First-principles data

With r2SCAN, we obtain for cubic ZrN an elastic constant C44 of 124.0 GPa, a Poisson's ratio (Hill) of 0.253, an aggregate compressional wave velocity VP of 8.076 km s⁻¹, a polycrystalline shear wave velocity of 4.646 km s⁻¹ and a ΘD (elastic) of 669.7 K. Measurements on it find a C44 of 138 GPa (295 K, neutron scattering), a Poisson's ratio of 0.25 and a Debye temperature of 515 K (B1, calorimetric, computed per mole of metal atoms only, low-temperature specific heat). With rev-vdW-DF2, we obtain for litharge (PbO) an enthalpy of formation of -1.24 eV/atom. In experiments on it, the formation enthalpy is -219.2 kJ/mol (red form). With PBE, we obtain for monoclinic ordered FeS₀.₅Se₀.₅ [P2₁/m] (-3% strain along [100], no Poisson relaxation) a total magnetic moment per atom of 0.01 μB/atom. With PBE, we obtain for orthorhombic O4 Sn1 Ti1 [Cmmm] (using the GeSnO₄ cell parameters) a computed electronic band gap of 1.94 eV.